Simulation summary

WMoS2Se2 (P3m1, trigonal), -1% uniaxial strain along [11-20] | GW (G0W0 from PBEsol) | calculated band gap: 1.14 eV [measured: WMoS2Se2 (alloy, P63/mmc): optical gap 1.74 eV (nanostructure, UV-Vis absorbance)]
HfSnSe4 (P4/mmm, tetragonal), at 1 GPa | PBE | calculated band gap: 0.00 eV